Calculated properties

With r2SCAN, we obtain for WTeO₆ (Cmmm) (-0.8% (100) biaxial strain) an a-axis lattice constant of 7.332 Å, a b of 12.57 Å, a unit-cell parameter c of 7.507 Å, a ρ_calc of 5.865 g cm⁻³, an average nearest-neighbor distance ⟨dNN⟩ of 1.883 Å and a minimum distance from O to its nearest neighbors of 1.874 Å.
As measured, S8O (Pca21) has a = 13.197, b = 7.973, c = 8.096 Å (diffraction, on the paper's own axes). As measured, S8O (Pca21) at ambient pressure has a density of 2.13 g/cm³. Calculations on S₈O (Pca2₁) (under 6 GPa) with r2SCAN+D3(BJ) yield an a-axis lattice constant of 12.12 Å, a b of 7.569 Å, a unit-cell parameter c of 7.188 Å, a ρ_calc of 2.744 g cm⁻³, an average nearest-neighbor distance ⟨dNN⟩ of 1.884 Å and a minimum distance from S to its nearest neighbors of 1.484 Å.